Simulation summary

Formula  Space group  Case  Method  Remark  Result  experimental value
zincblende gallium arsenide  F-43m, cubic  at 1.5 GPa  HSE06  -  calculated E_g^dir 1.586 eV  GaAs (sphalerite, F-43m) at ambient pressure: band gap = 1.42 eV (298 K)
Na5Li3Te4  P-43m, cubic  -  PBEsol+D3(BJ)  -  atomic volume 27 A^3/atom  -
body-centered cubic sodium  -  -  r2SCAN  -  K_0 8 GPa  bulk modulus = 7 GPa
B1 cesium hydride  -  -  PBEsol  -  calculated bandgap 2.1 eV  band gap = 4.4 eV (at zero pressure)
orthorhombic barium bromide  -  -  HSE06@PBE  -  calculated bandgap 5.3 eV  -
face-centered cubic palladium  -  +2.25% biaxial strain in the (001) plane  PBEsol  -  atomic volume 15 A^3/atom  unstrained Pd (Fm-3m): volume = 14.75 Å³/atom (diffraction)
rocksalt lead telluride  Fm-3m, cubic  -  PBEsol  -  K_0 45 GPa  bulk modulus = 45.6 GPa (rock salt, 0 K, ultrasonic wave velocity in single crystal)
boron nitride  P-6m2, hexagonal  -4.5% biaxial strain in the (0001) plane  optB88-vdW  -  E_strain 137.6 meV per atom; average in-plane stress (tensile positive) -60.81 GPa  -
ScAlN2  R-3m, rhombohedral  +3.38% shear strain between [0001] and [11-20]  PBEsol  -  lowest zone-centre optic mode frequency (negative when imaginary) 206.9 cm-1; orientationally averaged electronic relative permittivity ε_r,∞ 8.057; n_avg (long-wavelength limit, mean over directions) 2.838  -
Nb2WCN2  P3m1, trigonal  -  r2SCAN  -  density of states N(E) averaged over approximately E_F ± 0.2 eV 0.143 states/eV per atom; direction-averaged Drude plasma frequency 1.686 eV; ab-plane unscreened plasma frequency 1.841 eV; ħω_p,c 1.323 eV; orientation-averaged ρλ product 53.39 10⁻¹⁶ Ω m²; bulk resistivity × MFP, basal plane 46.61 10⁻¹⁶ Ω m²  -
Sr2PdO3  Immm  -  PBEsol  -  Voigt–Reuss–Hill shear modulus 62.86 GPa; Young's modulus E in the Hill approximation 158.5 GPa; Poisson's ratio from the Hill-averaged bulk and shear moduli 0.261; polycrystalline longitudinal sound velocity 5.616 km s⁻¹; aggregate shear-wave velocity V_S 3.194 km s⁻¹  -
Co2ZrSi2  I4/mmm, tetragonal  -  PBEsol  -  formation energy per atom -0.9 eV atom⁻¹  -
cristobalite-like germanium diselenide  I-42d, tetragonal  -  PBEsol  -  cell length a 5.793 angstrom; lattice parameter c 9.606 angstrom; ρ 4.751 g cm⁻³; mean nearest-neighbour distance 2.377 angstrom  a = 5.731, c = 9.691 Å (powder X-ray diffraction); GeSe2 (orthorhombic): density = 4.345 g/cm³
Rb2NaInF6  Fm-3m  on the lattice of Cs2NaInF6  PET-OMAD-S (machine-learned potential)  -  Voigt–Reuss–Hill shear modulus 17.28 GPa; Young's modulus E in the Hill approximation 42.75 GPa; elastic constant C11 51.32 GPa; elastic constant C12 15.00 GPa; elastic constant C44 16.71 GPa; Poisson's ratio from the Hill-averaged bulk and shear moduli 0.237  -
rocksalt titanium nitride  Fm-3m, cubic  -  PBEsol  -  density of states N(E) averaged over approximately E_F ± 0.2 eV 0.404 states/eV per atom; avg. Fermi velocity v_F 7.307 10⁵ m/s; direction-averaged Drude plasma frequency 7.930 eV; orientation-averaged ρλ product 5.927 10⁻¹⁶ Ω m²  plasma energy = 7 eV
ceria (CeO2)  -  +2.25% biaxial strain in the (001) plane  WC+SOC  -  hole effective mass (harmonic mean over directions) 1.533 mₑ  -
TaWN  P3m1, trigonal  -  PBEsol  -  orientation-averaged ρλ product 6.353 10⁻¹⁶ Ω m²; bulk resistivity × MFP, basal plane 6.934 10⁻¹⁶ Ω m²; (ρλ)_c 5.442 10⁻¹⁶ Ω m²; Poisson's ratio from the Hill-averaged bulk and shear moduli 0.350; polycrystalline longitudinal sound velocity 5.252 km s⁻¹; aggregate shear-wave velocity V_S 2.520 km s⁻¹  -
alpha-lithium oxide  -  +1.5% shear strain between [001] and [110]  HSE06  -  calculated E_g^dir 7.115 eV  -
rock-salt YAs  Fm-3m  -  PET-MAD-S 1.6 (machine-learned potential)  -  atomic volume 25 A^3/atom  volume = 24.21 Å³/atom (diffraction)
AuAlGa  F-43m, cubic  1 + 1 superlattice  r2SCAN  -  formation energy per atom -0.4 eV atom⁻¹  -
ScGaAlN3  I4mm, tetragonal  +4.5% shear strain between [110] and [001]  PBEsol  -  calculated E_g^dir 0.663 eV  -
NbO  Pm-3m  at 3 GPa  PBEsol  doubtful  density of states N(E) averaged over approximately E_F ± 0.2 eV 0.365 states/eV per atom  -
B2 YTl  -  -  PBE  -  density of states N(E) averaged over approximately E_F ± 0.2 eV 0.721 states/eV per atom; avg. Fermi velocity v_F 3.917 10⁵ m/s; Voigt–Reuss–Hill shear modulus 17.91 GPa; Young's modulus E in the Hill approximation 48.54 GPa; elastic constant C11 66.05 GPa; elastic constant C12 50.88 GPa  -
MoSi2C3  P3m1, trigonal  -  PET-OMat-S (machine-learned potential)  -  formation energy per atom 0.1 eV atom⁻¹  -